PBEsol gives ZnTe (space group F-43m) a direction-averaged lattice contribution to the thermal conductivity at 300 K of 22.22 W/m-K and an average κL at 300 K (isotopically pure) of 23.49 W/m-K. As measured, ZnTe (F-43m) has a thermal conductivity of 0.18 W/(cm K) (cubic, 300 K). r²SCAN+D3(BJ) gives SnAs (tin arsenide) (space group C2/m, No. 12) a formation energy from the elements of -0.08 eV atom⁻¹. r²SCAN+D3(BJ) predicts that SeO3 (selenium trioxide) (space group P21/c, No. 14) has a V/N of 14.4 Å³ per atom. In experiments on SeO3 (P-421c), the volume is 15.32 Å³/atom (diffraction). HSE06+D3(BJ) predicts that Hf2N2AtBr (space group C2/c, No. 15) has a hole conductivity effective mass (directional harmonic mean) of 0.408 mₑ, a Hill-averaged shear modulus GH of 29.86 GPa, a Young's modulus (Voigt–Reuss–Hill average) of 73.93 GPa, a highest phonon frequency at q = 0 for the cell used in the calculation of 810.8 cm-1, an energy relative to the composition-weighted average of HfNAt and HfNBr in their Pmmn forms of -1.418 meV/atom and an isotropic Poisson ratio (VRH) of 0.238. optPBE-vdW predicts that LiNbO3-type magnesium metatitanate (space group R3c, No. 161) (remark: without LO-TO splitting) has a highest optical phonon frequency at Γ of 762 cm-1. In the lab, MgTiO3 (R-3) shows a highest zone-centre phonon of 714 cm⁻¹ (powder, 293 K, Raman spectroscopy). SevenNet-0+D3(BJ) (machine-learned potential) predicts that alpha-krypton difluoride (at 6 GPa) has a minimum optical phonon frequency ω_min at the Γ point (imaginary modes negative) of 77.58 cm-1. PBEsol predicts that PtCu4 (space group I4/m, No. 87) has a second-order elastic constant C33 of 232.4 GPa, a second-order elastic constant C44 of 85.05 GPa, an isotropic Poisson ratio (VRH) of 0.363, a longitudinal sound velocity vl (polycrystalline) of 4.666 km s⁻¹, a vt (polycrystal) of 2.162 km s⁻¹ and an elastic-constant Debye temperature TD of 315.2 K. MACE-MPA-0 (machine-learned potential) predicts that Cu2Al3GaO8 (space group R-3m) has a formation energy from the elements of -2.20 eV atom⁻¹.